formula & symmetry & case & experiment & theory & remark & result \\
\hline
Nb$_2$Pt & No. 140 & (001) biaxial strain, ε = +1.6% & - & PBEsol & - & average DOS within approximately ±0.2 eV of the Fermi level 0.948 states/eV per atom; ΔE vs. the undeformed cell 12.01 meV atom⁻¹; avg. in-plane stress (+ = tension) 6.837 GPa \\
WPd$_2$ & No. 71 & (001) biaxial strain, ε = +3% & - & optB88-vdW & - & atomic volume 15.9 A^3/atom \\
ZrSe$_2$ & No. 160 & - & - & LDA & - & average DOS within approximately ±0.2 eV of the Fermi level 0.617 states/eV per atom; mean carrier speed at the Fermi energy 1.868 10⁵ m/s \\
NbRhSi & F-43m & - & - & LMBJ & - & harmonic mean of the directional hole effective masses 0.391 m_0 \\
CaSn$_3$Se$_4$ & No. 65 & - & - & PBEsol & - & theoretical energy band gap 0.00 eV \\
ScInCdSe3 & Cmcm & - & - & r²SCAN0 & doubtful: this method may have relaxed the cell to another structure than the given one & atomic volume 26.8 A^3/atom \\
Hf$_3$Te$_2$SH$_3$Br$_3$ & No. 8 & - & - & HSE06+D3 & - & atomic volume 20.0 A^3/atom \\
Al$_3$AsSb$_2$ & No. 44 & - & - & LAK & - & conduction-band effective mass 0.39 m_0 \\
CaLaGaSi & No. 38 & - & - & PET-MAD-S 1.6 (machine-learned potential) & - & VRH shear modulus G 33.46 GPa; VRH-averaged elastic modulus E 82.40 GPa; Poisson's ratio ν$_H$ in the Hill approximation 0.231; longitudinal acoustic velocity (polycrystalline average) 4.658 km s⁻¹; polycrystalline transverse sound velocity 2.755 km s⁻¹; θ$_D$ from the mean sound velocity 306.4 K \\
GaWCN & No. 156 & - & - & PET-OMat-S (machine-learned potential) & - & compression modulus 183 GPa \\
Sr$_3$CaO$_4$ & No. 221 & - & - & PBEsol & - & static ε$_r$ 62.9 \\
VWP$_2$ & No. 26 & - & - & PBEsol & - & average DOS within approximately ±0.2 eV of the Fermi level 0.579 states/eV per atom; VRH shear modulus G 132.8 GPa; VRH-averaged elastic modulus E 327.6 GPa; Poisson's ratio ν$_H$ in the Hill approximation 0.233; longitudinal acoustic velocity (polycrystalline average) 6.490 km s⁻¹; polycrystalline transverse sound velocity 3.827 km s⁻¹ \\
CsSrAs & No. 129 & - & - & BEEF-vdW & - & harmonic mean of the directional hole effective masses 1.082 m_0; VRH shear modulus G 7.61 GPa; VRH-averaged elastic modulus E 19.74 GPa; elastic stiffness c11 33.07 GPa; elastic stiffness c12 4.56 GPa \\
ZrIr2In & Fm-3m & - & - & HSEsol & - & theoretical energy band gap 0.00 eV \\
TiMo3 & Cmcm & - & - & MS1 & - & average DOS within approximately ±0.2 eV of the Fermi level 0.720 states/eV per atom \\
clausthalite (PbSe) & - & ε$_{biax}$ = +1% in the (110) plane, all other strains zero & unstrained PbSe (cubic, Fm-3m): band gap 0.27 eV (300 K) & r²SCAN+rVV10 & - & theoretical energy band gap 0.58 eV \\
InGaSe$_2$ & No. 2 & - & - & r²SCAN0 & - & atomic volume 28.0 A^3/atom \\
Zr2Zn2Al3In & Fmmm & - & - & r2SCAN & - & average distance d$_{avg}$ from In to the 12 nearest atoms 2.918 Å \\
YCo$_4$Ga & No. 216 & ε_[001] = -3%, uniaxial & unstrained YCo4Ga (alloy, P6/mmm): saturation moment per atom 0.7167 μB (4 K, magnetisation to 9 T) & PBEsol & - & magnetic moment 0.67 μ_B/atom \\
Ge3Se4O2 & P1 & - & - & DD-r²SCANH & - & theoretical direct band gap 2.781 eV \\
ScMn2Si2 & I4/mmm & - & - & PET-OMat-S (machine-learned potential) & - & minimum optical phonon frequency ω$_{min}$ at the Γ point (imaginary modes negative) 183.3 cm^-1 \\
CrSe$_2$ & No. 205 & - & - & PBEsol & - & magnetic moment 0.70 μ_B/atom \\
Al6Si5 & R-3c & - & - & MACE-MPA-0 (machine-learned potential) & - & compression modulus 74 GPa \\
CaMgAsN$_3$ & No. 4 & - & - & PBEsol & - & longitudinal acoustic velocity (polycrystalline average) 7.279 km s⁻¹; polycrystalline transverse sound velocity 3.920 km s⁻¹; θ$_D$ from the mean sound velocity 549.0 K \\